DFT results

Calculations on cubic perovskite AlYO3 in Pm-3m, No. 221 with LDA yield a mean electron effective mass of 0.44 electron masses.
Calculations on AuCoCaGe2 in I-4m2, No. 119 with HSE06 (remark: doubtful) yield a formation energy of -0.45 eV per atom.
With Stillinger-Weber (force field), we obtain for Zn4SeTe3 in R3m an elastic constant C44 of 23.62 GPa, a highest zone-centre vibration of the computed cell of 307.0 cm⁻¹, a Poisson's ratio (Hill average) of 0.323, a longitudinal speed of sound in a polycrystal of 4.206 km/s, a transverse speed of sound in a polycrystal of 2.151 km/s and an elastic Debye temperature of 239.4 K.
With MACE-MPA-0 (machine-learned potential), we obtain for ω-Ta a volume of 18.7 Å³ per atom. Experimentally, Ta (P-421m) has a volume of 18.34 Å³/atom (diffraction).
Calculations on In2AuCuPt4 in P4/mmm, No. 123 ((1+1) SL) with PBEsol yield a formation energy of -0.34 eV per atom.
With r2SCAN+rVV10, we obtain for PbSnCdCa4 in R3m, No. 160 ((1+1) SL) a density of states within about 0.4 eV of the Fermi level of 0.222 states/eV per atom.
Calculations on Fe2PtPdSiGe in P4mm (1 + 1 superlattice) with rSCAN yield a density of states within about 0.4 eV of the Fermi level of 0.524 states/eV per atom, a spin polarisation near the Fermi level of -65.85 % and a largest spin moment on one atom of 2.198 μB.
With PBEsol, we obtain for CuPdTe4 in P2/m, No. 10 a formation energy of -0.20 eV per atom.
With PET-OMAD-S (machine-learned potential), we obtain for ScYC3N6 in Cm, No. 8 ((1+1) SL) a formation energy of -0.81 eV per atom.
Calculations on chalcopyrite InCuS2 with LDA+U yield a calculated band gap of 0.57 eV. Experimentally, it has a band gap of 1.5 eV (optical absorption and thermoreflectance).
Calculations on MnTa5 in Cmmm, No. 65 with r²SCAN yield a formation energy of 0.05 eV per atom.
With OFR2, we obtain for AlNb6Sb in Pm-3, No. 200 ((1+1) SL) a density of states within about 0.4 eV of the Fermi level of 1.089 states/eV per atom.